First-principles data

Calculations on MgTe (F-43m) (+2.4% uniaxial strain along [001]) with r2SCAN meta-GGA yield a lowest optical phonon at the zone centre (negative if imaginary) of 235.4 cm⁻¹, a mean lattice thermal conductivity at 300 K of 19.81 W/(m K), a lattice thermal conductivity across the c axis at 300 K of 19.45 W/(m K), a lattice thermal conductivity along the c axis at 300 K of 20.52 W/(m K) and a mean lattice thermal conductivity at 300 K with a single isotope of each element of 21.09 W/(m K). Calculations on tetragonal TiWSi (No. 129) with MVS yield a density of states within about 0.2 eV of the Fermi level of 0.627 states/eV per atom. Calculations on tetragonal Al2GeS (No. 122) with SG4 (remark: without LO-TO splitting) yield a highest zone-center phonon frequency of 389 cm-1. With GGA-PBEsol, we obtain for orthorhombic Zn3SSe2 (No. 44) (remark: without LO-TO splitting) a highest zone-center phonon frequency of 308 cm-1. With rVV10, we obtain for monoclinic MgPb2HgTe4 (No. 10) (remark: doubtful: it includes the strain energy of another functional's geometry) a formation energy of -0.34 eV/atom. With r2SCAN meta-GGA, we obtain for Al2Te3 (Imm2) a volume of 32.7 Å³/atom. With r²SCAN+D3(BJ), we obtain for hexagonal ZrTiAl6 (No. 187) a computed band gap of 0.00 eV. Calculations on orthorhombic HfZrTa2N2 (No. 74) with HSEsol yield a computed band gap of 0.00 eV. Calculations on K3Pr2YS6 (C2/m) with r²SCAN+SOC yield a net magnetic moment of 0.33 μB/atom. Calculations on tetragonal RuRh2Pt (No. 119) (+1% uniaxial strain along [001]) with WC yield a volume of 14.0 Å³/atom. Calculations on tetragonal Ag4In (No. 87) with GGA-PBEsol yield a formation energy of -0.06 eV/atom. With r2SCAN meta-GGA, we obtain for rhombohedral BaPd2Si (No. 166) (on the lattice of BaPd2Ga) a resistivity from phonons at 300 K (in the basal plane) of 14.22 μΩ cm, a resistivity from phonons at 300 K (along c) of 277.5 μΩ cm, an electron-phonon coupling constant λ of 0.547 and an electrons' mean free path at 300 K of 5.851 nm. With r2SCAN meta-GGA, we obtain for orthorhombic Rb2TeS2 (No. 36) (+3% biaxial strain in the (001) plane) a longest distance from Rb to its first shell of neighbours of 4.101 Å and a strain normal to the (001) plane of -1.433 %. With PET-OMat-S (machine-learned potential), we obtain for monoclinic Zn2Ga2Sn2BiSb5 (No. 5) (remark: without LO-TO splitting) a highest zone-center phonon frequency of 195 cm-1. Calculations on GaBNP (Pmc21) with GGA-PBEsol (remark: without LO-TO splitting) yield a highest zone-center phonon frequency of 861 cm-1. Calculations on trigonal InSnSb (No. 156) (+1.5% uniaxial strain along [0001]) with WC yield a computed band gap of 0.00 eV. With PET-OMAD-S (machine-learned potential), we obtain for orthorhombic RuGe (No. 62) a volume of 14.4 Å³/atom. Calculations on rhombohedral BaIrNiCu (No. 160) with MACE-MPA-0 (machine-learned potential) (remark: without LO-TO splitting) yield a highest zone-center phonon frequency of 227 cm-1. Calculations on tetragonal MoPtNi2 (No. 119) with r2SCAN meta-GGA yield a phonon-limited resistivity at 300 K of 23.2 μΩ cm. With HSE06 hybrid DFT, we obtain for rhombohedral PdTe (No. 166) a computed band gap of 0.00 eV. Experiment gives PdTe (NiAs type, P63/mmc) a band gap of 0 eV (a metal, no gap). Calculations on rhombohedral Hg3Sn2Se2Te3 (No. 160) with optB88-vdW yield a density of states within about 0.2 eV of the Fermi level of 0.334 states/eV per atom. With HSE06 hybrid DFT, we obtain for monoclinic InHgBi2P2 (No. 6) (on the lattice of InHgBi2As2) a computed band gap of 0.00 eV. With r2SCAN meta-GGA, we obtain for monoclinic Cu2Ga2Se3S (No. 5) (at 3 GPa) a computed band gap of 0.92 eV. Experiment gives CuGaS0.5Se1.5 (alloy, I-42d) at ambient pressure a band gap of 1.87 eV (experimental value quoted from Samanta). Calculations on Bi-IV with HSE06 hybrid DFT yield a volume of 31.6 Å³/atom. When Bi (R-3m) is measured, the volume is 35.38 Å³/atom (diffraction).